With DFT-r2SCAN, we obtain for RuPt₂Al₄ [C2/m, monoclinic] (remark: doubtful: it includes the strain energy of another functional's geometry) a formation energy of -0.62 eV/atom.
With LAK, we obtain for Ba₂SrGaO [P4/mmm, tetragonal] a formation energy of -1.31 eV/atom.
With PET-OMat-S (machine-learned potential), we obtain for Fe₂Co₂In [R-3m, rhombohedral] a formation energy of 0.08 eV/atom.
Calculations on SmSF [R-3m] with SevenNet-0 (machine-learned potential) yield a formation energy of -2.86 eV/atom.
With DFT-HSE06, we obtain for SrCa4Ag5 [P4/mmm] (remark: doubtful: it includes the strain energy of another functional's geometry) a formation energy of -0.25 eV/atom.
Calculations on C₈H₁₀ClNO [P-1, triclinic] with r²SCAN+D3(BJ) yield a formation energy of -0.29 eV/atom.
With DFT-r2SCAN, we obtain for NaInGa4Se8 [P-42m] a formation energy of -0.77 eV/atom.
Calculations on Ti₄AlC₂Se [P-6m2, hexagonal] with DFT-r2SCAN yield a formation energy of -1.01 eV/atom.
Calculations on UFe4Al [F-43m] with MACE-MPA-0 (machine-learned potential) yield a formation energy of -0.06 eV/atom.
Calculations on InGa₃P₂As₂ [Cm, monoclinic] with MACE-MPA-0 (machine-learned potential) yield a formation energy of -0.34 eV/atom.
With DFT-PBEsol, we obtain for Mn₂NiGaN [P4/mmm, tetragonal] a formation energy of -0.38 eV/atom.
With TM, we obtain for IrSn₂ [C2/m, monoclinic] (remark: doubtful: it includes the strain energy of another functional's geometry) a formation energy of -0.34 eV/atom.
Calculations on Sn₅Ge₁₀Pb [P3m1, trigonal] with AM05 (remark: doubtful: it includes the strain energy of another functional's geometry) yield a formation energy of 0.10 eV/atom.
Calculations on Si₄CSn₃ [R3m, rhombohedral] with DFT (LDA) (remark: doubtful: it includes the strain energy of another functional's geometry) yield a formation energy of 0.58 eV/atom.
With AM05, we obtain for Y₃CoAg₂ [P4/mmm, tetragonal] (remark: doubtful: it includes the strain energy of another functional's geometry) a formation energy of -0.22 eV/atom.
Calculations on Hf2Mn6B [Fm-3m] with DFT-PBEsol yield a formation energy of -0.07 eV/atom.
With OFR2, we obtain for CuH₃NBr [P2₁, monoclinic] (remark: doubtful: it includes the strain energy of another functional's geometry) a formation energy of -0.40 eV/atom. Measurements on CuH3NBr (phase not stated) find a formation enthalpy of -0.378 eV/atom (single crystal).
With MACE-MPA-0 (machine-learned potential), we obtain for SmAg₂Zn [C2/c, monoclinic] a formation energy of -0.26 eV/atom.
With DFT-r2SCAN, we obtain for Mn₃Co₄Ga [P4/mmm, tetragonal] (remark: doubtful: it includes the strain energy of another functional's geometry) a formation energy of -0.18 eV/atom.
With DFT (LDA), we obtain for GaGeTe₃ [P-31m, trigonal] (remark: doubtful: it includes the strain energy of another functional's geometry) a formation energy of -0.09 eV/atom.
Calculations on Ge2Bi2Te5 [P1] (P1 order with 44% unlike pairs) with DFT-PBEsol yield a formation energy of -0.12 eV/atom. Measurements on Ge2Bi2Te5 (P-3m1) find a formation enthalpy of -210 kJ/mol (powder, 298 K, EMF of concentration cells).
With SevenNet-0 (machine-learned potential), we obtain for Ba₃Bi₂P₄ [C2/c, monoclinic] (remark: doubtful: it relaxed to a cell whose proportions differ from the given one's by over 8%) a formation energy of -0.69 eV/atom.
Calculations on Fe4MnPdPt4Ni2 [P4mm] with PET-OMat-S (machine-learned potential) yield a formation energy of -0.16 eV/atom.
With DFT-PBEsol, we obtain for Ag2HgSnS3Se [Pc] a formation energy of -0.16 eV/atom.